* tetragonal Ba3TaRu2O9 [P4/mmm]: r2SCAN (remark: not the ground state) ΔEf -2.48 eV per atom
* orthorhombic ordered Sn0.5Ge0.5O2 [Pnc2]: PBE (remark: without LO-TO splitting) highest Γ-point phonon frequency 717 cm^-1
* rhombohedral Zr2CN [R-3m], using the Ti2CN cell parameters: r2SCAN calculated band gap 0.00 eV
* trigonal SnPb2CGe2 [P3m1]: PBE mean atomic volume 27.3 Å³/atom
* BaSrHf2O6 [P4/mmm], -1% uniaxial strain along [010]: r2SCAN mean atomic volume 14.2 Å³/atom
* hexagonal LaY [P-6m2]: MACE-MPA-0 (machine-learned potential) ΔEf 0.03 eV per atom
* tetragonal LaB2 [I4/mmm], using the LaC2 cell parameters: r2SCAN density of states within about 0.2 eV of the Fermi energy 0.409 states/eV per atom, average Fermi velocity 7.134 10⁵ m/s
* tetragonal Li2HgI4 [P-42m]: PET-OMAD-S (machine-learned potential) mean atomic volume 35.1 Å³/atom
* cubic NaAu2 [Fd-3m]: SevenNet-l3i5 (machine-learned potential) mean atomic volume 21.0 Å³/atom [observed: volume 20.16 Å³/atom (diffraction)]
* tetragonal Co4Nb4Ge7 [I4/mmm]: PBE maximum local spin moment 0.000 Bohr magnetons
* Ba2CoTaO6 [P4/mmm]: revPBE calculated band gap 0.00 eV
* 1T-TiS2 [P-3m1], +2% biaxial strain in the (0001) plane, other dimensions held: r2SCAN+rVV10 elastic strain energy 7.875 meV atom⁻¹, mean in-plane stress σ∥ (positive = tensile) 3.494 GPa